According to DFT-r2SCAN, the (100) surface of SrPd4In6 [I-42m] (10.5 Å film) has a computed band gap of 0.0 eV.
According to BLYP+D3, a (100)-oriented surface of ordered CdS0.5Te0.5 [Pmn21] (thickness t = 10.9 Å) has a computed band gap of 1.5 eV.
At the DFT-HSE06 level, RbK2H2F [I4/mmm] shows a computed band gap of 4.9 eV.
At the DFT-r2SCAN level, a slab cut parallel to the (110) plane of MgPd2Cu (~11 Å thick, outermost Cu replaced by Au) shows a computed band gap of 0.0 eV.
Experiment gives bulk IrGe (B13, MnP type, Pnma) a band gap of 0 eV (a metal, no gap). According to HSE03, a (110)-oriented surface of IrGe [Pnma] (thickness t = 7.5 Å) has a computed band gap of 0.0 eV.
According to DFT-HSE06, SrTeF6 [C2/m] has a computed band gap of 5.7 eV.
According to HSEsol, a (010)-oriented surface of Pb5SSe2Te2 [C2/m] (thickness t = 6.6 Å) has a computed band gap of 0.2 eV.
At the DFT-HSE06 level, NaMg2AlSeS3 [Cm] shows a computed band gap of 4.1 eV.
At the DFT-HSE06 level, Rh5Ge2Si [Pbam] shows a computed band gap of 0.0 eV.
According to MGGAC, the (110) surface of Ti4IrCu [P4/mmm] (6.4 Å film) has a computed band gap of 0.0 eV.
According to DFT-PBEsol, a (001)-oriented surface of ullmannite-type IrBiTe (thickness t = 16.3 Å) has a computed band gap of 0.2 eV.
According to HSE12, Y2CoSi2 [C2/m] has a computed band gap of 0.0 eV.
According to rMS-RPBEl, a (010)-oriented surface of HfTi2SiO8 [Cmm2] (thickness t = 9.7 Å) has a computed band gap of 1.5 eV.
In the lab, MoWS2Se2 (alloy, P63/mmc) shows an optical gap of 1.74 eV (nanostructure, UV-Vis absorbance). According to B3PW91, MoWS2Se2 [P2/m] has a computed band gap of 2.0 eV.
At the DFT-PBEsol level, a (010)-oriented surface of CoZnSn [Ama2] (thickness t = 8.1 Å) shows a computed band gap of 0.0 eV.
When PdSeO3 (P21/m) is measured, the optical gap is 2.71 eV (nanostructure, 2 layers, UV-vis absorption). According to DFT-HSE06, a 2D slab of palladium(II) selenite (PdSeO3) [C2/m] (1-layer) has a computed band gap of 1.9 eV.